When copper aluminum telluride (CuAlTe2) [#6] (2 GPa) is calculated with DD-PBE0, the calculated band gap is 1.10 eV. Experimentally, CuAlTe2 (I-42d) at ambient pressure has a band gap of 2.18 eV (single crystal, 80 K, absorption edge from transmission and reflection).
When In4AlAs3Sb2 [Cm] is calculated with LDA, the calculated band gap is 0.00 eV.
We ran HSE06 on In2GaAl2Sb5 (indium gallium aluminum antimonide) [#119] and found that its calculated band gap is 0.97 eV.
We ran mTASK on Mg2Ta2O7 [C2/m] and found that its calculated band gap is 5.42 eV.
We ran HSE06 on Rb2PdF5 (rubidium palladium fluoride) [#123] (under biaxial strain of -2.4% in the (100) plane) and found that its calculated band gap is 0.00 eV.
When SnSi7 (tin silicide) [#160] (under biaxial strain of -2% in the (0001) plane) is calculated with PBEsol, the calculated band gap is 0.00 eV.
When Cs2TeCl4Br2 [#139] is calculated with r2SCAN, the calculated band gap is 2.47 eV.
We ran PBEsol on intermetallic CoPt3Al4 [#146] (3 GPa) and found that its calculated band gap is 0.00 eV.
We ran LDA on La2Ag2SiSn [#156] and found that its calculated band gap is 0.00 eV.
We ran PBEsol on KYS2 (potassium yttrium sulfide) [#164] (remark: doubtful: it relaxed to a cell whose proportions differ from the given one's by over 8%) and found that its calculated band gap is 2.26 eV. As measured, KYS2 (R-3m) has an optical gap of 4.01 eV (at room temperature, from photoluminescence excitation spectra, on an Eu-doped single crystal).
When H2AlCoO4 [#8] is calculated with HSE06, the calculated band gap is 3.86 eV.
We ran HSE06 on Ca2PdPtH8 (calcium palladium platinum hydride) [#12] and found that its calculated band gap is 1.76 eV.
We ran revM11 on Cd2PtO4 (cadmium platinum oxide) [#55] (at the lattice parameters of Ca2PtO4) and found that its calculated band gap is 7.67 eV.
We ran LDA on InAl3N3P [#6] (under biaxial strain of -2.25% in the (001) plane) and found that its calculated band gap is 0.00 eV.
When intermetallic MoTi2Al [#225] is calculated with r²SCAN+SOC, the calculated band gap is 0.00 eV.
We ran r²SCANh on TiSi3C4 [#160] and found that its calculated band gap is 1.87 eV.
We ran DD-RSH-CAM on Rb2SeBr4 [#139] (+2% biaxial (110) strain at constant perpendicular cell length) and found that its calculated band gap is 4.46 eV.
When ScGa3Se4Te2 [#5] is calculated with HSE12s, the calculated band gap is 0.00 eV.
We ran PBEsol on intermetallic NbPdPt [#107] and found that its calculated band gap is 0.00 eV.
When CdHgVO4 (cadmium mercury vanadium oxide) [#8] is calculated with r²SCAN+D3(BJ), the calculated band gap is 0.73 eV.
When TiVI6 (titanium vanadium iodide) [#162] is calculated with HSE06+D3(BJ) (remark: not the ground state), the calculated band gap is 0.81 eV.
We ran GW (G0W0@PBEsol) on CdHgZn2Te4 [I-4] and found that its calculated band gap is 1.19 eV.
We ran HISS+SOC on monoclinic hafnium dioxide (applied [100]–[010] shear of +1.5%) and found that its calculated band gap is 6.52 eV. As measured, unstrained HfO2 (monoclinic, P21/c) has a band gap of 5.7 eV.
We ran HSE06 on intermetallic Lu2RhNi3 [#166] and found that its calculated band gap is 0.00 eV.